Calculated properties

- PNO [P3_2]: DSH calculated lowest direct band-gap energy E_dir 9.127 eV
- Tl3TeBr [C2/m]: HSE06 hybrid DFT calculated lowest direct band-gap energy E_dir 1.307 eV
- Ga2SeTe2 [Cc], -1.5% biaxial strain in the (010) plane: sX-LDA calculated lowest direct band-gap energy E_dir 1.582 eV [observed: unstrained Ga2SeTe2 (defect zincblende with ordered vacancy planes, F-43m): band gap 1.22 eV (optical transmission and reflectance)]
- ordered BaGe0.5Si0.5N2 [I-4]: B3PW91 calculated lowest direct band-gap energy E_dir 4.175 eV
- Mg2CdZnS4 [Amm2]: HSE06 hybrid DFT calculated lowest direct band-gap energy E_dir 3.340 eV
- ordered BiSBr0.5I0.5 [Pmm2], on the lattice of Lu2S2BrI: DFT-LDA calculated lowest direct band-gap energy E_dir 1.328 eV
- NiAs-type BeSe: HSE06+D3(BJ) calculated lowest direct band-gap energy E_dir 3.330 eV [observed: BeSe (zincblende, F-43m): smallest direct gap 5.5 eV (direct gap at zone centre)]
- InGa4AlN6 [P3m1]: B3LYP calculated lowest direct band-gap energy E_dir 2.668 eV
- ordered AlP0.5As0.25Sb0.25 [Amm2], -1.5% biaxial strain in the (001) plane: HSE06 hybrid DFT calculated lowest direct band-gap energy E_dir 1.219 eV
- Ba4Hf3PbO12 [P4/mmm]: HSE06 hybrid DFT calculated lowest direct band-gap energy E_dir 2.639 eV
- MgZn2F6 [P-31m], at 16 GPa: mTASK calculated lowest direct band-gap energy E_dir 8.085 eV
- KH2PO3S [Cm]: TPSS calculated lowest direct band-gap energy E_dir 5.112 eV